Calculated properties

Q: What does r²SCAN+rVV10 give for monoclinic SbPTe₃ (C2/m, no. 12)?
A: The density of states within about 0.2 eV of the Fermi energy is 0.060 states/eV per atom.

Q: What does r²SCAN give for B2 IrAl (Pm-3m) (+2% uniaxial strain along [110])?
A: The density of states within about 0.2 eV of the Fermi energy is 0.304 states/eV per atom, the average vF is 4.143 10⁵ m/s, the strain energy is 5.786 meV per atom and the uniaxial stress (tension positive) is 6.698 GPa.

Task: estimate the HSE12s result for monoclinic hafnium nickel silicide Hf₂NiSi₂ (C2/m, no. 12) (+1.2% (001) biaxial strain).
Answer: density of states within about 0.2 eV of the Fermi energy 0.383 states/eV per atom, strain energy 3.797 meV per atom and mean biaxial stress (tension positive) 3.442 GPa

Q: What does PBEsol give for trigonal Nb₃Al₂Mo₄ intermetallic (P3̄m1, no. 164) (ε_[11̄00] = -4.5%, uniaxial)?
A: The density of states within about 0.2 eV of the Fermi energy is 0.644 states/eV per atom, the strain energy is 20.43 meV per atom and the uniaxial stress (tension positive) is -9.252 GPa.

Q: What does AM05 give for cubic titanium iron nitride Ti₇FeN₂ (Fm3̄m, no. 225) (remark: not the ground state)?
A: The density of states within about 0.2 eV of the Fermi energy is 0.887 states/eV per atom, the electron spin polarization in an energy window around EF is 19.25 % and the largest atomic spin magnetic moment is 2.207 Bohr magnetons.

In experiments on TiAu (Pmma), the ordered moment is 0.15 μB (orthorhombic Pmma, for Ti, neutron diffraction).
Q: What does LDA+SOC give for B19 TiAu?
A: The density of states within about 0.2 eV of the Fermi energy is 1.129 states/eV per atom, the largest atomic spin magnetic moment is 0.348 Bohr magnetons and the largest orbital moment magnitude on any atom is 0.004 Bohr magnetons.

Q: What does PBEsol give for orthorhombic Ag₂GeSiTe₄ (Fmm2, no. 42) (ε_[001] = +1%, uniaxial)?
A: The density of states within about 0.2 eV of the Fermi energy is 0.059 states/eV per atom, the strain energy is 0.190 meV per atom and the uniaxial stress (tension positive) is 0.222 GPa.

Q: What does r²SCAN give for tetragonal zirconium iridium nickel silicide Zr₂IrNi₃Si₄ (P4̄m2, no. 115) ((001) in-plane biaxial strain of +1%, no out-of-plane cell relaxation)?
A: The density of states within about 0.2 eV of the Fermi energy is 0.359 states/eV per atom.

Q: What does r²SCAN give for Ti₂InN MAX phase (-2.4% uniaxial deformation along [11̄00], cell otherwise fixed)?
A: The density of states within about 0.2 eV of the Fermi energy is 0.480 states/eV per atom, the strain energy is 7.672 meV per atom and the uniaxial stress (tension positive) is -7.301 GPa.

Q: What does rev-vdW-DF2 give for Hf2MoSe2Te4 (P3m1)?
A: The density of states within about 0.2 eV of the Fermi energy is 0.456 states/eV per atom.

Task: estimate the optB86b-vdW result for hexagonal nickel sulfide NiS₂ (P6₃mc, no. 186) (-3.6% uniaxial deformation along [112̄0], cell otherwise fixed).
Answer: density of states within about 0.2 eV of the Fermi energy 0.387 states/eV per atom

Q: What does MGGAC give for orthorhombic TiAg₆Al intermetallic (Pmm2, no. 25)?
A: The density of states within about 0.2 eV of the Fermi energy is 0.409 states/eV per atom, the electron spin polarization in an energy window around EF is 22.88 % and the largest atomic spin magnetic moment is 0.774 Bohr magnetons.

Q: What does HSE06 give for GeWS2Se2 (C2/m)?
A: The density of states within about 0.2 eV of the Fermi energy is 0.263 states/eV per atom.

Q: What does SOGGA11 give for tetragonal MnCo₄Ga₃ intermetallic (P4/mmm, no. 123)?
A: The density of states within about 0.2 eV of the Fermi energy is 0.638 states/eV per atom, the electron spin polarization in an energy window around EF is 43.00 % and the largest atomic spin magnetic moment is 2.916 Bohr magnetons.

Q: What does PBEsol+SOC give for tetragonal scandium manganese cadmium carbide Sc₂MnCdC (P4/mmm, no. 123) (with the lattice vectors of Sc₂MnAuC) (remark: doubtful)?
A: The density of states within about 0.2 eV of the Fermi energy is 0.654 states/eV per atom.

Task: estimate the PBEsol result for AuGeSb (F-43m).
Answer: density of states within about 0.2 eV of the Fermi energy 0.271 states/eV per atom, average vF 7.774 10⁵ m/s, Voigt–Reuss–Hill shear modulus 20.47 GPa, Hill-averaged Young's modulus 57.09 GPa, second-order elastic constant C11 127.6 GPa and second-order elastic constant C12 71.80 GPa